Computed values

GW (G0W0 from r2SCAN) gives ilmenite-type lithium niobate (R-3) a calculated widest band gap in the vicinity of the Fermi level of 5.994 eV and a calculated E_gap (HOMO-LUMO) of 5.994 eV. As measured, LiNbO3 (R3c) has an optical gap of 3.78 eV (single crystal, indirect, non-reduced crystal, optical absorption).
r2SCAN predicts that lithium manganese(III) oxide (Fddd) has a calculated widest band gap in the vicinity of the Fermi level of 1.617 eV and a calculated E_gap (HOMO-LUMO) of 1.617 eV.
r2SCAN-L gives Na2YAgI6 (R3) a calculated widest band gap in the vicinity of the Fermi level of 3.256 eV and a calculated E_gap (HOMO-LUMO) of 3.256 eV.
B3PW91 gives CuInSi2O6 (R3) (remark: doubtful) a calculated widest band gap in the vicinity of the Fermi level of 2.352 eV.
PBEsol gives B replacing Sn (B_Sn) in kesterite-type CZTSe (1 of 4 replaced) (remark: doubtful) a calculated widest band gap in the vicinity of the Fermi level of 0.371 eV. Experimentally, undoped Cu2ZnSnSe4 (tetragonal, I-4) has a band gap of 1.0 eV.
DD-r2SCANH gives Cs replacing K (Cs_K) (site 2 of 2) in ordered KLi2As0.5Sb0.5 (Pmm2) (1 of 8 replaced) a calculated widest band gap in the vicinity of the Fermi level of 1.792 eV and a calculated E_gap (HOMO-LUMO) of 1.792 eV.
r2SCANh predicts that a neutral vacancy on the Sc sublattice (V_Sc) (site 3 of 3) in ordered YSc1.5In0.5N3 (Pmm2) (simulation box of 24 atoms) (remark: doubtful: the moment doesn't fit the electron count, so bands are partly filled on this k-mesh) has a calculated widest band gap in the vicinity of the Fermi level of 1.281 eV, a calculated E_gap (HOMO-LUMO) of 0.000 eV, a net μ_spin per cell of 1.5 μ_B and a largest on-site spin moment of 0.425 μ_B.
HSE06+D3(BJ) gives TaSe2H (R3m) a calculated widest band gap in the vicinity of the Fermi level of 2.261 eV and a calculated E_gap (HOMO-LUMO) of 2.261 eV.
r2SCAN50 predicts that a neutral vacancy on the Sn sublattice (V_Sn) in CsKZnSn (Ama2) (simulation box of 32 atoms) (remark: doubtful) has a calculated widest band gap in the vicinity of the Fermi level of 2.021 eV and a calculated E_gap (HOMO-LUMO) of 2.021 eV.
rev-vdW-DF2 gives Rb2AgAsS4 (P-1) a calculated widest band gap in the vicinity of the Fermi level of 1.422 eV and a calculated E_gap (HOMO-LUMO) of 1.422 eV.
HSE06 gives Cd replacing In (Cd_In) in ordered Sc0.5In0.25Ga0.25N (R3m) (1 of 4 replaced) a calculated widest band gap in the vicinity of the Fermi level of 1.964 eV and a calculated E_gap (HOMO-LUMO) of 0.000 eV.
HSE06 gives SrSnO3 (Imma) a calculated widest band gap in the vicinity of the Fermi level of 3.530 eV and a calculated E_gap (HOMO-LUMO) of 3.530 eV. In the lab, SrSnO3 (perovskite, Pnma) shows an optical gap of 4.06 eV.
HSE06 predicts that Se replacing O (Se_O) in zinc peroxide (Pa-3) (1 of 32 replaced) has a calculated widest band gap in the vicinity of the Fermi level of 3.824 eV and a calculated E_gap (HOMO-LUMO) of 3.824 eV. Experiment gives ZnO2 (Pa-3) a band gap of 4.6 eV (nanostructure, optical absorption).
DD-RSH-CAM predicts that ordered BaZr0.5Ti0.5O3 (Fm-3m) has a calculated widest band gap in the vicinity of the Fermi level of 4.980 eV and a calculated E_gap (HOMO-LUMO) of 4.980 eV. In experiments on BaZr0.5Ti0.5O3 (alloy, Pm-3m), the band gap is 3.3 eV (diffuse reflectance).
MS-B86bl predicts that Mo replacing Nb (Mo_Nb) (site 2 of 4) in VNb4O12 (P1) (1 of 8 replaced) (remark: doubtful) has a calculated widest band gap in the vicinity of the Fermi level of 1.386 eV.
HISS predicts that CuPN2 (I-42d) has a calculated widest band gap in the vicinity of the Fermi level of 4.092 eV and a calculated E_gap (HOMO-LUMO) of 4.092 eV.
HSE06 predicts that a neutral Y interstitial in Y6ZnGeN8 (P-42m) (32-atom cell) (remark: doubtful: the moment doesn't fit the electron count, so bands are partly filled on this k-mesh) has a calculated widest band gap in the vicinity of the Fermi level of 1.234 eV, a calculated E_gap (HOMO-LUMO) of 0.000 eV, a net μ_spin per cell of 2.75 μ_B and a largest on-site spin moment of 0.108 μ_B.
HSE06 gives Ga replacing Sn (Ga_Sn) in ordered Sn0.5Ge0.5SSe (P2_1/m) (1 of 4 replaced) (remark: doubtful: the moment doesn't fit the electron count, so bands are partly filled on this k-mesh) a calculated widest band gap in the vicinity of the Fermi level of 0.428 eV, a calculated E_gap (HOMO-LUMO) of 0.000 eV, a net μ_spin per cell of 0.500 μ_B and a largest on-site spin moment of 0.156 μ_B.
PBEsol gives CdGeTeO6 (P312) a calculated widest band gap in the vicinity of the Fermi level of 1.879 eV and a calculated E_gap (HOMO-LUMO) of 1.879 eV.
r2SCAN0 predicts that ordered PbCdS0.5Se1.5 (P1) has a calculated widest band gap in the vicinity of the Fermi level of 2.852 eV and a calculated E_gap (HOMO-LUMO) of 2.852 eV.
HSE06 predicts that P replacing Se (P_Se) in Fr2PdSe2 (Immm) (1 of 14 replaced) has a calculated widest band gap in the vicinity of the Fermi level of 0.998 eV, a calculated E_gap (HOMO-LUMO) of 0.998 eV, a net μ_spin per cell of 1 μ_B and a largest on-site spin moment of 0.368 μ_B.
LDA gives Ca2VO3 (C2/m) a calculated widest band gap in the vicinity of the Fermi level of 0.617 eV and a calculated E_gap (HOMO-LUMO) of 0.617 eV.
r2SCAN+D3(BJ)-ATM gives ordered In0.6Ga0.4N (I-4m2) a calculated widest band gap in the vicinity of the Fermi level of 0.449 eV and a calculated E_gap (HOMO-LUMO) of 0.449 eV.
HSE06 predicts that NaLa2FeO6 (R-3) has a calculated widest band gap in the vicinity of the Fermi level of 2.723 eV, a calculated E_gap (HOMO-LUMO) of 2.723 eV and a largest on-site spin moment of 2.773 μ_B.
DD-r2SCANH predicts that Sb2Se2Te (R-3m) has a calculated widest band gap in the vicinity of the Fermi level of 0.774 eV and a calculated E_gap (HOMO-LUMO) of 0.774 eV.
HSE06 gives Si replacing Zn (Si_Zn) in ilmenite-type zinc metagermanate (1 of 8 replaced) a calculated widest band gap in the vicinity of the Fermi level of 3.059 eV and a calculated E_gap (HOMO-LUMO) of 1.431 eV.
PBEsol predicts that Mo replacing Ga (Mo_Ga) (4-fold site) in alpha-Ga4GeO8 (C2/m) (with 8.33% molybdenum) (remark: doubtful: the moment doesn't fit the electron count, so bands are partly filled on this k-mesh) has a calculated widest band gap in the vicinity of the Fermi level of 2.315 eV and a calculated E_gap (HOMO-LUMO) of 0.000 eV.
DD-r2SCANH predicts that Cu replacing Mg (Cu_Mg) in magnesium aluminate spinel (Fd-3m) (with 12.5% copper) (remark: doubtful: the run may have ended in a false, metastable or unconverged electronic or spin state) has a calculated widest band gap in the vicinity of the Fermi level of 4.853 eV, a calculated E_gap (HOMO-LUMO) of 0.000 eV and a largest on-site spin moment of 0.743 μ_B.
HSE06 gives a neutral Y-on-In antisite defect (Y_In) (site 1 of 2) in KYIn2I6 (R3) (simulation box of 30 atoms) a calculated widest band gap in the vicinity of the Fermi level of 1.627 eV, a calculated E_gap (HOMO-LUMO) of 1.030 eV, a net μ_spin per cell of 2 μ_B and a largest on-site spin moment of 0.438 μ_B.
TM predicts that Ba3NiO4 (R-3c) has a calculated widest band gap in the vicinity of the Fermi level of 0.888 eV and a calculated E_gap (HOMO-LUMO) of 0.888 eV.
rev-vdW-DF2 predicts that Al6Ge5 (R-3c) has a calculated widest band gap in the vicinity of the Fermi level of 0.403 eV and a calculated E_gap (HOMO-LUMO) of 0.403 eV.
DD-r2SCANH gives a neutral Ga-on-Al antisite defect (Ga_Al) (site 3 of 3) in GaAl5P6 (P-4m2) (simulation box of 48 atoms) a calculated widest band gap in the vicinity of the Fermi level of 2.515 eV and a calculated E_gap (HOMO-LUMO) of 2.515 eV.